DFT results

With AM05, we obtain for rhombohedral strontium manganite (SrMnO₃) (No. 167) (remark: not the ground state) a magnetic moment per atom of 0.6 μB per atom.

In the lab, In0.5Ga0.5Sb (alloy, F-43m) shows a band gap of 0.34 eV. Calculations on CuAu-ordered In₀.₅Ga₀.₅Sb with LAK yield a computed band gap of 0.0 eV.

Calculations on MgScTi4Co6 (I4/mmm) with PBEsol+DMFT yield a maximum long-time d-shell magnetic moment in the paramagnetic phase of 0.344 μB, a largest instantaneous d-shell moment m_inst of 1.617 μB and a m*/m_band of 1.479.

Calculations on monoclinic ordered GaSe₀.₅S₀.₅ (No. 8) with DFT-LDA yield an electron effective mass m* of 0.29 mₑ.

Calculations on tetragonal ZnAl₂SnN₄ (No. 121) with PET-MAD-S 1.6 (machine-learned potential) yield a volume of 12 A^3/atom.

Calculations on tetragonal Ba₄MgO₅ (No. 87) with GGA-PBEsol yield a volume of 18 A^3/atom.

As measured, KNbO3 (P4mm) has a volume of 12.98 Å³/atom (diffraction). Calculations on tetragonal perovskite potassium niobate with PET-OMAD-S+D3(BJ) (machine-learned potential) yield a volume of 13 A^3/atom.

Calculations on trigonal AgNi₃Cu₂ (No. 164) with HSE yield a magnetic moment per atom of 0.5 μB per atom.

In the lab, unstrained In2O3 (Ia-3) shows an optical gap of 3.7 eV (roughly, the onset of strong absorption, above a weak onset, at an unstated temperature). With GGA-PBEsol, we obtain for orthorhombic indium(III) oxide (In₂O₃) (No. 36) (biaxially strained by -1.5% in the (001) plane) a computed E_g^dir of 1.230 eV.

With MACE-MPA-0 (machine-learned potential), we obtain for orthorhombic TiMoPdSi₃ (No. 38) a softest optical mode frequency at q = 0 (negative if unstable) of 108.8 cm⁻¹.

With r²SCAN+SOC, we obtain for Sn2LaPt (Cmcm) an electronic density of states near the Fermi level (within about 0.2 eV) of 0.365 states/eV per atom.

Calculations on Cd2V3O8 (C2/m) with SCAN+rVV10 yield a magnetic moment per atom of 0.2 μB per atom.

With MACE-MPA-0 (machine-learned potential), we obtain for Fe3AlInSi3 (P-1) a volume of 13 A^3/atom.

Measurements on unstrained KO (Cmce) find a volume of 19.10 Å³/atom (diffraction). With GGA-PBEsol, we obtain for orthorhombic potassium peroxide (KO) (No. 64) ([100] axis strained uniaxially by -0.75%) a volume of 19 A^3/atom.

Calculations on rhombohedral SrBi₂SnO₆ (No. 146) with PET-OMAD-S (machine-learned potential) yield a volume of 15 A^3/atom.

In experiments on unstrained Ta2Co (I4/mcm), a = 6.116, c = 4.969 Å (diffraction). Calculations on tetragonal Ta₂Co (No. 140) ([110] axis strained uniaxially by -1.5%) with r²SCAN yield a cell parameter a of 6.067 angstrom, a lattice parameter c of 4.980 angstrom, a density ρ of 15.25 g/cm³, a mean distance to the closest neighbouring atom of 2.559 angstrom, a min. Co–1NN distance of 2.490 angstrom and a d_max from Co to its first coordination shell of 2.611 angstrom.

Calculations on orthorhombic UIrSi (No. 62) with EV93 yield an electronic density of states near the Fermi level (within about 0.4 eV) of 1.484 states/eV per atom, a spin polarisation in the vicinity of the Fermi level of 49.98 % and a max. atomic spin moment m_s of 1.388 μB.

Calculations on trigonal GePb₈C₃ (No. 156) (biaxially strained by -1% in the (0001) plane) with r²SCAN+rVV10 yield an electronic density of states near the Fermi level (within about 0.4 eV) of 0.419 states/eV per atom and an avg. in-plane stress (+ = tension) of -0.980 GPa.

With HSE, we obtain for tetragonal ordered Cd₀.₂₅Zn₀.₅Hg₀.₂₅S (No. 82) (same cell size and shape as CdZn₂HgSe₄) an electron effective mass m* of 0.14 mₑ.

With GGA-PBEsol, we obtain for orthorhombic MnIrNiAl (No. 47) a volume of 13 A^3/atom.

With GGA-PBEsol, we obtain for orthorhombic RuFeCo₄ (No. 47) an electronic density of states near the Fermi level (within about 0.2 eV) of 1.473 states/eV per atom, a spin polarisation in the vicinity of the Fermi level of -19.87 %, a max. atomic spin moment m_s of 2.458 μB and an element-resolved orbital moment for the most magnetic element of 0.061 μB.

Calculations on tetragonal Cu₂CdSe₄ (No. 88) with SevenNet-l3i5 (machine-learned potential) (remark: doubtful: it relaxed to a cell whose proportions differ from the given one's by over 8%; without LO-TO splitting) yield a highest-frequency Γ mode without LO–TO splitting of 268 cm⁻¹.

With MACE-MPA-0 (machine-learned potential), we obtain for monoclinic ordered Ag₂In₀.₅Ga₀.₅BS₄ (No. 5) a volume of 20 A^3/atom.

Calculations on orthorhombic Ta₄Co₃Ir₃Al₆ (No. 42) (Fmm2 chemical order, 75% hetero-pairs) with GGA-PBEsol yield a computed band gap of 0.0 eV.